DFT results

formula; space group; case; theory; remark; result; measured
beta-brass (CuZn); Pm-3m; -; RPBE; -; ΔH_f -0.09 eV atom⁻¹; formation enthalpy = -23.9 kJ/mol
orthorhombic VOCl; Pmmn, No. 59; -; PBE+U; -; m_spin(V) 1.52 μB; ordered moment = 1.48 μB (orthorhombic, for V, 4 K)
L12 FePt3; Pm-3m; -; revPBE+D3; -; lattice parameter a 3.847 Å; a = 3.866 Å (X-ray powder diffraction)
hcp Tm; -; -; OFR2; -; "speed of sound for longitudinal waves 3.10 km/s; shear sound velocity 1.86 km/s; Debye temperature T_D 198 K"; longitudinal speed of sound = 3.02 km/s, transverse speed of sound = 1.809 km/s (293 K), Debye temperature = 200 K (0 K, from elastic constants)
orthorhombic Ba2BiFeS5; Pnma, No. 62; -; B3LYP; -; Debye temperature T_D 206 K; -
antifluorite K2Se; -; -; vdW-DF-cx; -; lattice parameter a 7.655 Å; a = 7.692 Å (antifluorite)
C16 Zr2Ni; I4/mcm; -; optB86b-vdW; -; bulk modulus B_0 127 GPa; bulk modulus = 119 GPa (CuAl2 (C16) type, extrapolated to 0 K)
InP; -; -; AM05; -; "elastic modulus C33 93.8 GPa; elastic modulus C44 44.3 GPa; elastic modulus C66 44.3 GPa"; C44 = 46 GPa (cubic ZnS structure)
tetragonal Tl2CdSnSe4; I-42m, No. 121; structure from r2SCAN with the rVV10 vdW correction; PBE0; -; theoretical lowest direct bandgap 1.72 eV; band gap = 1.32 eV (300 K, optical absorption)
Sc2Co; I4/mcm; -; vdW-DF-cx; -; atomic volume 17.9 A^3/atom; volume = 19.04 Å³/atom (diffraction)
cadmoselite (CdSe); -; -; r2SCAN; -; binding energy per atom relative to free atoms 2.56 eV atom⁻¹; cohesive energy = 2.46 eV per atom (Born-Haber cycle)
orthorhombic MgB4; Pnma, No. 62; -; r2SCAN; -; "lattice parameter a 5.484 Å; unit-cell parameter b 4.380 Å; c lattice constant 7.398 Å"; a = 5.464, b = 4.428, c = 7.472 Å (diffraction, on the paper's own axes)
tetragonal BiOI; -; -; vdW-DF-cx; -; atomic volume 24.2 A^3/atom; volume = 24.34 Å³/atom (295 K, diffraction)
columbite-type CaNb2O6; -; -; LDA; of the electrons alone, at long wavelengths; "index of refraction 2.20; refractive index anisotropy (Δn) 0.123"; refractive index = 2.18 (fersmite, single crystal, greatest principal value)
α-Zn3P2; P42/nmc; -; HSE06; -; theoretical lowest direct bandgap 1.17 eV; band gap = 1.5 eV (300 K, direct)
orthorhombic CeSi; Pnma, No. 62; -; MS2; -; atomic volume 23.8 A^3/atom; volume = 24.42 Å³/atom (diffraction)
rhombohedral Tl3AsSe3; R3m, No. 160; structure from r2SCAN with the rVV10 vdW correction; CAM-B3LYP; -; theoretical lowest direct bandgap 3.43 eV; band gap = 1.3 eV
strontianite (SrCO3); Pnma, No. 62; -; AM05; -; atomic volume 13.0 A^3/atom; volume = 12.95 Å³/atom (diffraction)
chalcopyrite AgAlS2; -; -; LDA; -; ΔH_f -0.79 eV atom⁻¹; -
perovskite RbMnF3; Pm-3m; -; r²SCAN+rVV10; -; m_spin(Mn) 4.21 μB; -
Ba3ThSe7; Imm2; -; r2SCAN; -; atomic volume 32.1 A^3/atom; -
perovskite KZnF3; Pm-3m; on the r2SCAN structure; PBEsol; on the structure from r²SCAN; ε_inf 2.43; electronic permittivity = 2.17 (single crystal, infrared reflectivity at room temperature)
orthorhombic Tl3PS4; Pnma, No. 62; -; HSE06; -; "lattice parameter a 9.047 Å; unit-cell parameter b 11.138 Å; c lattice constant 9.206 Å"; a = 8.733, b = 10.849, c = 8.959 Å (diffraction, on the paper's own axes)
B2 TiNi; Pm-3m; -; optB86b-vdW; -; "m_spin(Ti) 0.00 μB; m_spin(Ni) 0.00 μB"; -
CaMn2O4; Pbcm; -; PBE+U; -; "lattice parameter a 3.221 Å; unit-cell parameter b 10.175 Å; c lattice constant 9.782 Å"; a = 3.158, b = 9.992, c = 9.674 Å (orthorhombic postspinel, 300 K, Pbcm setting, powder XRD, on the paper's own axes)
trigonal Pb5Ge3O11; P3, No. 143; -; vdW-DF3-opt2; -; "elastic modulus C33 91.2 GPa; elastic modulus C44 19.9 GPa; elastic modulus C66 21.1 GPa"; C33 = 94.2 GPa (298 K, ultrasonic), C44 = 22.3 GPa (298 K, ultrasonic), C66 = 21.1 GPa (298 K, ultrasonic)
Cs2Hg3I8; Cm; -; HSE06, corrected for spin-orbit coupling; it relaxed far from the starting structure; theoretical energy band gap 2.54 eV; -
corundum-type Mg4Ta2O9; P-3c1, No. 165; -; PBE+D3; -; ε_inf 3.82; -
lacunar spinel AlV4S8; F-43m, No. 216; -; r²SCAN0; -; m_spin(V) 1.73 μB; -
L10 TiRh; -; -; optB86b-vdW; -; atomic volume 14.7 A^3/atom; volume = 14.60 Å³/atom (diffraction)
melonite (NiTe2); -; -; r2SCAN; -; m_spin(Ni) 0.00 μB; -
monoclinic NbS2Cl2; C2/m, No. 12; structure from r2SCAN with the rVV10 vdW correction; HISS; -; theoretical lowest direct bandgap 2.83 eV; -